First-principles data

At the PBEsol level, TaSiSb (space group P4/nmm) (remark: without LO-TO splitting) shows a highest-frequency Γ mode without LO–TO splitting of 368 cm-1.

At the r2SCAN level, SnZn3SSe3 (space group P3m1, trigonal) (remark: without LO-TO splitting) shows a highest-frequency Γ mode without LO–TO splitting of 272 cm-1.

According to PBEsol, ordered Mg0.25Hg0.75O (space group P-43m, cubic) (remark: without LO-TO splitting) has a highest-frequency Γ mode without LO–TO splitting of 487 cm-1.

At the r2SCAN level, CaF2-type NiSi2 (+3.6% biaxial strain parallel to (111)) (remark: without LO-TO splitting) shows a highest-frequency Γ mode without LO–TO splitting of 332 cm-1.

According to LDA, NbRuIrCo (space group Pmmm, orthorhombic) (remark: without LO-TO splitting) has a highest-frequency Γ mode without LO–TO splitting of 221 cm-1.

At the PBEsol level, Sr2OPo (space group P4/nmm, tetragonal) (remark: without LO-TO splitting) shows a highest-frequency Γ mode without LO–TO splitting of 382 cm-1.

In experiments on BiSeBr (Pnma), the highest zone-centre phonon is 180 cm⁻¹ (film, Raman). At the PET-MAD-S 1.6+D3(BJ) (machine-learned potential) level, BiSeBr (space group P63mc) (+1.5% biaxial strain in the (0001) plane) (remark: without LO-TO splitting) shows a highest-frequency Γ mode without LO–TO splitting of 184 cm-1.

Measurements on InP (F-43m) find a highest zone-centre phonon of 304 cm⁻¹ (at room temperature, by Raman scattering, on a single crystal). According to LDA, B1 InP (remark: without LO-TO splitting) has a highest-frequency Γ mode without LO–TO splitting of 178 cm-1.

According to Stillinger-Weber (force field), Zn2Cd3S2Te3 (space group Imm2, orthorhombic) (remark: without LO-TO splitting) has a highest-frequency Γ mode without LO–TO splitting of 410 cm-1.

According to r2SCAN+rVV10, GeSSe (space group P-3m1, trigonal) (remark: without LO-TO splitting) has a highest-frequency Γ mode without LO–TO splitting of 377 cm-1.

At the PBEsol level, chalcopyrite MgSiP2 (space group I-42d, tetragonal) (uniaxial [110] strain of +2%, laterally clamped) (remark: without LO-TO splitting) shows a highest-frequency Γ mode without LO–TO splitting of 470 cm-1.

At the r2SCAN level, YScAu2O6 (space group P2/m) (remark: without LO-TO splitting) shows a highest-frequency Γ mode without LO–TO splitting of 768 cm-1.

According to SevenNet-0 (machine-learned potential), ZrPtPdIn (space group F-43m, cubic) (remark: without LO-TO splitting) has a highest-frequency Γ mode without LO–TO splitting of 134 cm-1.

According to HSE12s, Ta2V3Fe (space group R-3m) (remark: without LO-TO splitting) has a highest-frequency Γ mode without LO–TO splitting of 436 cm-1.

According to PBEsol, KBaSb (space group F-43m, cubic) (remark: without LO-TO splitting) has a highest-frequency Γ mode without LO–TO splitting of 118 cm-1.

According to r2SCAN+D4, CsKSe (space group R-3m, rhombohedral) (remark: without LO-TO splitting) has a highest-frequency Γ mode without LO–TO splitting of 132 cm-1.